Simulation summary

ZnSc2S2Se2 (Cmm2, no. 35) / PBE / lowest optical phonon at the zone centre (negative if imaginary) 59.94 cm⁻¹
low cristobalite (silica), shear strain of +4.5% between the [001] and [100] directions / LDA / lowest optical phonon at the zone centre (negative if imaginary) 42.81 cm⁻¹ / mean electronic relative permittivity 2.318 / long-wavelength refractive index (mean over directions) 1.523; vs lab value: unstrained SiO2 (P41212): electronic permittivity 2.21 (in the basal plane); unstrained SiO2 (low-cristobalite, P41212): refractive index 1.487 (at 589 nm, 298 K, synthetic, mean index, white light, immersion)
InGaPSb (P3m1), on the lattice of InAlPSb / PBE / lowest optical phonon at the zone centre (negative if imaginary) 44.32 cm⁻¹
BaSrBi4O12 (P2/m) / MACE-MPA-0 (machine-learned potential) / lowest optical phonon at the zone centre (negative if imaginary) 41.95 cm⁻¹
Ca2RuSnO6 (I4/m) / SevenNet-0 (machine-learned potential) / lowest optical phonon at the zone centre (negative if imaginary) -167.5 cm⁻¹
GeSi3 (P3m1, no. 156), (0001)-plane biaxial strain: +3%, cell clamped out of plane / CHGNet 0.3.0 (machine-learned potential) / lowest optical phonon at the zone centre (negative if imaginary) 70.19 cm⁻¹
SnPtSe4, two-dimensional (2D) nanosheet, uniaxial strain of -1.2% in the sheet plane, transverse to the shortest primitive vector / PET-OMAD-S+D3(BJ) (machine-learned potential) / lowest optical phonon at the zone centre (negative if imaginary) 74.79 cm⁻¹
Sr2ZrTiO6 (Amm2, no. 38) / PBE / lowest optical phonon at the zone centre (negative if imaginary) -257.3 cm⁻¹